Calculated properties

Q: What does GGA-PBEsol give for SnGe2SiTe8 (P-4)?
A: The density is 5.439 g/cm^3, the mean NN distance is 2.581 Å, the lattice parameter a is 6.059 Å, the unit-cell edge length c is 10.92 Å and the avg. NN distance at the Te site (2 neighbors) is 2.627 Å.

Task: estimate the r²SCAN result for MgLa3Y2 (P4/mmm) (remark: doubtful: it relaxed to a cell whose proportions differ from the given one's by over 8%).
Answer: average volume per atom 34.4 Å3/atom

Task: estimate the HSE result for Al4NAs3 (Amm2).
Answer: average DOS within approximately ±0.2 eV of the Fermi level 0.032 states/eV per atom

Q: What does r²SCAN give for Ag3Te2 (P4mm)?
A: The ΔHf is -0.05 eV per atom.

Task: estimate the rVV10 result for 1T-vanadium diselenide.
Answer: average DOS within approximately ±0.4 eV of the Fermi level 0.713 states/eV per atom, spin polarization P close to the Fermi level 27.40 % and largest on-site spin moment 0.834 μB

Q: What does r2SCAN+D3(BJ) give for YSi2TaSe8 (I-4m2)?
A: The average volume per atom is 24.8 Å3/atom.

Task: estimate the RPA@r2SCAN result for Sr3PbO4 (I4mm) (remark: doubtful: the cell and its end members may not have kept one structure).
Answer: enthalpy of mixing ΔH_mix from the P4/nmm end members PbO and SrO -9.977 meV per atom

Task: estimate the r²SCAN result for Ti3Ir2CuGa2Al (Amm2) (remark: doubtful).
Answer: electron-phonon coupling constant λ 0.255 and electronic MFP λe (T = 300 K) 6.872 nm

Q: What does GGA-PBEsol give for Al3BP3Sb (P3m1) (at 2 GPa)?
A: The lattice parameter a is 3.742 Å, the unit-cell edge length c is 12.83 Å, the density is 3.271 g/cm^3, the mean NN distance is 2.291 Å, the shortest center-to-vertex distance in the P coordination polyhedron is 2.222 Å and the longest P bond length in the first coordination shell is 2.364 Å.

Task: estimate the HSE result for Ta4Cr (I4/m) (remark: without LO-TO splitting).
Answer: highest optical phonon frequency at Γ 254 cm^-1

Task: estimate the r²SCAN result for wurtzite cadmium oxide (remark: without LO-TO splitting).
Answer: highest optical phonon frequency at Γ 437 cm^-1
In experiments on CdO (rocksalt, Fm-3m), the highest zone-centre phonon is 262 cm⁻¹ (infrared measurements).

Task: estimate the GGA-PBEsol result for rubidium phosphide (P6/mmm).
Answer: ΔHf -0.11 eV per atom

Q: What does mBEEF give for WAgNi4 (F-43m)?
A: The ΔHf is 0.18 eV per atom.

Q: What does MACE-MPA-0 (machine-learned potential) give for Ta2Si3C5 (P3m1)?
A: The wavenumber of the lowest-lying optical phonon at the Brillouin zone centre (negative if imaginary) is 54.33 cm^-1.

Q: What does PBEsol+SOC give for V2MoIr (Fm-3m) (remark: doubtful)?
A: The average band velocity magnitude at EF is 2.726 10⁵ m/s.

Task: estimate the WC result for AgSnI3 (P1) (remark: doubtful).
Answer: conduction-band effective mass 0.19 m0

Task: estimate the TASK result for Sc2HfInC (P4/mmm).
Answer: average DOS within approximately ±0.2 eV of the Fermi level 0.358 states/eV per atom

Q: What does DD-RSH-CAM give for Ti2Pt2InSb (I-42d)?
A: The calculated smallest direct gap is 1.036 eV.

Q: What does r²SCAN give for indium nitride (F-43m) (pressurized to 7.5 GPa)?
A: The lattice parameter a is 4.920 Å, the density is 7.186 g/cm^3, the mean NN distance is 2.130 Å, the shortest center-to-vertex distance in the N coordination polyhedron is 2.130 Å, the longest N bond length in the first coordination shell is 2.130 Å and the relative volume change is -4.698 %.
As measured, InN (3C, F-43m) at ambient pressure has a = 4.98 Å (298 K). As measured, InN (cubic, F-43m) at ambient pressure has a density of 6.97 g/cm³ (X-ray).

Task: estimate the SOGGA result for Mg2CuAlSe4 (I-42m).
Answer: average volume per atom 23.5 Å3/atom

Task: estimate the GGA-PBEsol result for Ti2MoSn (Cmcm).
Answer: calculated VBM–CBM gap 0.00 eV

Task: estimate the BEEF-vdW result for Ca3AlGa2Si2TaO14 (C2).
Answer: ΔHf -2.85 eV per atom

Task: estimate the LDA result for AgAuAl2S4 (I-4).
Answer: average volume per atom 20.1 Å3/atom

Task: estimate the TPSS result for scandium monosilicide (Pnma) (with the lattice vectors of TiSi).
Answer: calculated VBM–CBM gap 0.00 eV
In the lab, unstrained ScSi (Cmcm) shows a band gap of 0 eV (metallic, no gap).